{"compound": "CaAl2Si2-type BaCd2As2", "method": "HSE06@PBE", "computed smallest valence-to-conduction band gap at the same k-point [eV]": 0.697, "measured": "band gap 0.73 eV (powder, photoluminescence)"}
{"compound": "zinc-blende CdTe", "space_group": "F-43m", "method": "PBE0", "computed smallest valence-to-conduction band gap at the same k-point [eV]": 1.969, "measured": "band gap 1.45 eV (cubic)"}
{"compound": "CsSrBrCl2", "space_group": "P4/mmm, tetragonal", "method": "B3LYP", "computed smallest valence-to-conduction band gap at the same k-point [eV]": 6.341}
{"compound": "SnPbSeTe", "space_group": "R3m, rhombohedral", "method": "rVV10", "computed smallest valence-to-conduction band gap at the same k-point [eV]": 0.219}
{"compound": "NbCl2Br2", "space_group": "Cm, monoclinic", "method": "PBE+D3(BJ)", "computed smallest valence-to-conduction band gap at the same k-point [eV]": 0.904}
{"compound": "GaAl2As2Sb", "space_group": "Cm", "method": "GW (G₀W₀@PBE)", "computed smallest valence-to-conduction band gap at the same k-point [eV]": 1.456}
{"compound": "ordered Mg0.75Zn0.25O", "space_group": "Pm-3m, cubic", "system": "+3.6% [001]/[110] shear strain", "method": "HSE06@PBE", "computed smallest valence-to-conduction band gap at the same k-point [eV]": 4.731}
{"compound": "ordered ZnS0.5Se0.5", "space_group": "P3m1, trigonal", "system": "+1.6% equibiaxial strain in (0001), other strain components zero", "method": "DFT-PBEsol", "computed smallest valence-to-conduction band gap at the same k-point [eV]": 1.358}